Simulation summary

Cu5Ni2 in C2/m, -1% biaxial strain in the (001) plane; EAM (force field); volume 11.6 Å³/atom
VInTe4 in P-6m2; PBE+D3(BJ) (remark: doubtful); density 7.125 g/cm³; mean distance to the nearest neighbour 2.835 Å; lattice constant a 3.743 Å; lattice constant c 12.99 Å; mean distance from the In site to its 6 nearest neighbours 2.967 Å
AlInS3 in Cm, -3% uniaxial strain along [010]; LDA; mean electron mass 0.39 m_e
Pt in Fm-3m; PBEsol; bulk modulus 290 GPa; vs experiment: bulk modulus 278.3 GPa (fcc)
NbTi3N4 in I4/mmm, +1% biaxial strain in the (110) plane; PBE; density of states within about 0.2 eV of the Fermi level 0.455 states/eV per atom; energy relative to the unstrained cell 3.037 meV/atom; mean in-plane stress, positive in tension 5.473 GPa
NbTa4TiC6 in Cm, -1.5% uniaxial strain along [010]; PBE; volume 11.0 Å³/atom
rutile NiF2 in P42/mnm; PBEsol; computed band gap 1.10 eV; vs experiment: band gap 9.0 eV
Ga3LuO6 in Cm, +1.2% biaxial strain in the (010) plane; PBE (remark: doubtful); hole mass (harmonic mean over directions) 4.648 m_e
YKS2 in R-3m; rSCAN; hole mass (harmonic mean over directions) 0.596 m_e
Mo3WO8 in Pmm2; HSE06@PBE; computed smallest direct gap 2.151 eV
W2SSe3 in P3m1; PET-OMat-S (machine-learned potential) (remark: doubtful: it includes the strain energy of another functional's geometry); energy of formation -0.59 eV/atom
mercury(I) bromide (HgBr) in I4/mmm; LDA; computed smallest direct gap 2.441 eV
silicon dioxide (SiO2) in P6222; PBE (remark: doubtful: it includes the strain energy of another functional's geometry); energy of formation -2.76 eV/atom; vs experiment: SiO2 (alpha quartz, P3121): formation enthalpy -910.94 kJ/mol
AlGaO3 in Cm, -0.5% biaxial strain in the (001) plane; PBE; volume 10.2 Å³/atom
Al3PAs2 in Imm2; GFN1-xTB (tight binding); shear modulus (Hill average) 31.85 GPa; Young's modulus (Hill average) 82.71 GPa; Poisson's ratio (Hill average) 0.298; Vickers hardness (empirical estimate) 4.810 GPa; longitudinal speed of sound in a polycrystal 5.734 km/s; transverse speed of sound in a polycrystal 3.075 km/s
PtAl4 in Ccce; LDA; density of states within about 0.4 eV of the Fermi level 0.392 states/eV per atom
GeSi5N8 in Pm, -1.2% uniaxial strain along [001]; GFN1-xTB (tight binding); energy relative to the unstrained cell 1.129 meV/atom; uniaxial stress, positive in tension -2.590 GPa
Sn2CGe in P3m1; PET-OMat-S (machine-learned potential); volume 22.8 Å³/atom
SZO (SrZrO3) in Amm2, at 1.5 GPa; MACE-MPA-0 (machine-learned potential); volume 14.7 Å³/atom; vs experiment: SrZrO3 (Pnma) at ambient pressure: volume 13.79 Å³/atom (diffraction)
C40 tantalum digermanide; PBE; lowest optical phonon at the zone centre (negative if imaginary) 72.94 cm⁻¹
SnCdBr6, 2D sheet; PBE; mean distance to the nearest neighbour 2.679 Å; height between the outermost atoms 3.117 Å; lattice constant a 6.967 Å; mean distance from the Cd site to its 6 nearest neighbours 2.810 Å
Ga2TeSe in P3m1, -0.8% uniaxial strain along [11-20]; PBE+D3(BJ); volume 27.1 Å³/atom
scandia (Sc2O3) in R-3m; PBE; computed band gap 2.11 eV; vs experiment: Sc2O3 (cubic, Ia-3): band gap 6.0 eV
Zn2Mg2SeTe3 in Pmm2; PBE0@PBE; computed smallest direct gap 2.752 eV
rock-salt sodium bromide in Fm-3m, +2% uniaxial strain along [001]; PBEsol+D3(BJ) (remark: without LO-TO splitting); top optical phonon 163 cm-1; vs experiment: NaBr (Fm-3m): highest zone-centre phonon 135 cm⁻¹ (film, far-infrared transmission)
TaWSi2C4 in P3m1, -0.8% biaxial strain in the (0001) plane; PBE; density of states within about 0.2 eV of the Fermi level 0.416 states/eV per atom; energy relative to the unstrained cell 2.047 meV/atom; mean in-plane stress, positive in tension -3.248 GPa
In6P2As3Sb in P3m1, +1% biaxial strain in the (0001) plane; r2SCAN; volume 23.3 Å³/atom
NbTaP2 in Pc, Pc order with 38% unlike pairs; PBEsol; density 9.000 g/cm³; mean distance to the nearest neighbour 2.514 Å; lattice constant a 4.684 Å; lattice constant b 9.368 Å; lattice constant c 6.114 Å; β of the conventional cell 112.5 °
Al2SeS in Pmn21, -0.8% uniaxial strain along [100]; HSE06@PBE; computed band gap 2.46 eV
TiHf2S6, 2D sheet, +1.5% biaxial strain in its plane; PBEsol; ionization energy 6.23 eV
NiCoFe2 in Pmmm, +2% biaxial strain in the (001) plane; LDA; density of states within about 0.2 eV of the Fermi level 1.635 states/eV per atom; mean Fermi velocity 2.048 10⁵ m/s; spin polarisation near the Fermi level 32.57 %; largest spin moment on one atom 1.850 μB; mean in-plane stress, positive in tension 9.329 GPa
Ni6FeMn in Fm-3m, -2.25% biaxial strain in the (001) plane; PBEsol; density 9.152 g/cm³; mean distance to the nearest neighbour 2.420 Å; shortest distance from Mn to its first shell of neighbours 2.420 Å; longest distance from Mn to its first shell of neighbours 2.479 Å; strain normal to the (001) plane 2.471 %